Calculated properties

Sr2Ca2Sb2S (I4/mmm), same cell size and shape as Sr2Ca2Bi2S | HSE06 hybrid DFT | computed smallest direct gap 1.724 eV
CoPS (Pmn2_1), +1% uniaxial strain parallel to [100] | HSE06 hybrid DFT | computed smallest direct gap 1.987 eV | energy relative to the unstrained cell 1.036 meV/atom | uniaxial stress, positive in tension 2.492 GPa
MgZn2S3 (Pmn2_1) | r2SCAN+D4 | computed smallest direct gap 3.001 eV
Tl2CdZnF6 (P4/mmm), external pressure of 6 GPa | SCAN+rVV10 | computed smallest direct gap 4.338 eV
Cd2SeTe (R3m), -2% uniaxial strain parallel to [0001] | PBEsol+D3(BJ) | computed smallest direct gap 0.190 eV
GaAl3N4 (P-43m), biaxially strained by -1.5% in the (111) plane | DFT-LDA | computed smallest direct gap 3.319 eV; vs lab value: GaAl3N4 (alloy, P63mc): band gap 5.2 eV (film, doped, 295 K, photoluminescence)
Bi2SO6 (C2/c) | HSE06 hybrid DFT | computed smallest direct gap 4.341 eV | hole mass (harmonic mean over directions) 1.278 m_e
Mg2SeTe (I-42d), biaxially strained by -2.4% in the (001) plane | PBE0-1/3+SOC | computed smallest direct gap 4.316 eV
CdZn3Se4 (P-43m) | HSE06 hybrid DFT | computed smallest direct gap 2.059 eV; vs lab value: CdZn3Se4 (alloy, F-43m): band gap 2.46 eV (film, 15 K, photoluminescence)
tetragonal PbTiO3 (P4mm), biaxially strained by +4.5% in the (110) plane | r2SCANh | computed smallest direct gap 3.802 eV
B2NP (R3m), +1.5% biaxial strain in the (0001) plane, other dimensions held | HISS | computed smallest direct gap 2.947 eV | energy relative to the unstrained cell 7.141 meV/atom | mean in-plane stress, positive in tension 8.650 GPa
RuIn3 (P4_2/mnm), biaxially strained by -1% in the (110) plane | HSE06 hybrid DFT | computed smallest direct gap 1.026 eV | energy relative to the unstrained cell 2.669 meV/atom | mean in-plane stress, positive in tension -1.936 GPa
SnZnSe2 (P63mc) | PBE0 | computed smallest direct gap 2.153 eV
Be2CdZn2S5 (R3m), +2% biaxial strain in the (11-20) plane | HSE06 hybrid DFT | computed smallest direct gap 2.952 eV | energy relative to the unstrained cell 6.991 meV/atom | mean in-plane stress, positive in tension 2.947 GPa
BSF (R3m) | HSE06+D3(BJ) | computed smallest direct gap 5.898 eV
Mg2CaBN3 (P6_3/mmc), (0001)-plane biaxial strain: -1.5%, cell clamped out of plane | r2SCAN meta-GGA (remark: doubtful: the gap is so narrow that the bands may be crossed or inverted) | computed smallest direct gap 1.252 eV